DFT results

formula	space group	case	theory	remark	result	expt.
Sn4Ge2SeTe5	P3m1	neutral Ge-on-Te antisite (site 1 of 5), 36-atom cell	PBE	-	average outward breathing displacement of the defect's nearest neighbours -0.325 Å; maximum host-atom displacement 0.335 Å	-
InSc2YN4	#119	titanium incorporated on the scandium sublattice (site 2 of 2), 25% Ti-doped	LDA	-	calculated largest gap near EF 0.396 eV; calculated energy separation between the highest filled and lowest empty states 0.000 eV	-
Al2InP3	#156	-	PET-OMat-S (machine-learned potential)	-	cell volume per atom 23 Å³ per atom	-
WMoS3Se	Cm	sheet, 1 layer	PBE+D3(BJ)	doubtful	ionization potential 5.4 eV	-
1T'-MoTe2	-	isolated sheet, 2 layers thick	PBE+D3(BJ)	-	⟨dNN⟩ 2.732 Å; geometric thickness (center to center of the outermost atoms) 10.80 Å; mean interlayer distance 6.684 Å	-
(100) Cu6Ni surface	#12	t_film = 12.6 Å	LDA	doubtful: the k-mesh, or the interpolation on it, may be too coarse	electronic DOS in a window of about ±0.2 eV centered on the Fermi energy 0.448 states/eV per atom	-
Sb2Ge3O9	#176	isolated sheet, 1L nanosheet	rev-vdW-DF2	-	E_vac − E_CBM 2.5 eV	-
Ge4CoSi11	#8	intermediate pair configuration	PBE	doubtful: it includes the strain energy of another functional's geometry	pair interaction energy E_int (negative values indicate attraction) -0.539 eV	-
(100) TaLaO4 surface	#119	t_film = 10.0 Å	PBEsol	-	surface formation energy 0.6 J m-2	-
(100) SnHfO4 surface	#65	t_film = 10.2 Å	r2SCAN	-	ionization potential 7.5 eV	-
orthorhombic GeS	-	-	rev-vdW-DF2	-	cell volume per atom 21 Å³ per atom	volume 20.48 Å³/atom (diffraction)
In3Al2P3As2	Cm	neutral In vacancy (site 1 of 3), 30-atom cell, from the pure elements	LDA	doubtful: it includes the strain energy of another functional's geometry	defect formation energy 4.1 eV	-
Si2CGe	#8	neutral silicon on the carbon site (site 3 of 3), 36 atoms per supercell	PBE+D3(BJ)	-	electronic DOS in a window of about ±0.4 eV centered on the Fermi energy 0.116 states/eV per atom	-
beta-Si3N4	-	-	HSEsol	-	calculated largest gap near EF 5.687 eV; calculated energy separation between the highest filled and lowest empty states 5.687 eV	Si3N4 (amorphous): band gap 5.0 eV (stoichiometric)
(001) AlPO4 surface	#4	t_film = 4.5 Å	LDA	doubtful: it includes the strain energy of another functional's geometry	surface formation energy 0.6 J m-2	-
(110) zinc-blende AlP surface	-	t_film = 11.7 Å	r2SCAN	-	calculated VBM–CBM gap 1.6 eV	bulk AlP (zincblende, F-43m): band gap 2.41 eV (300 K, indirect)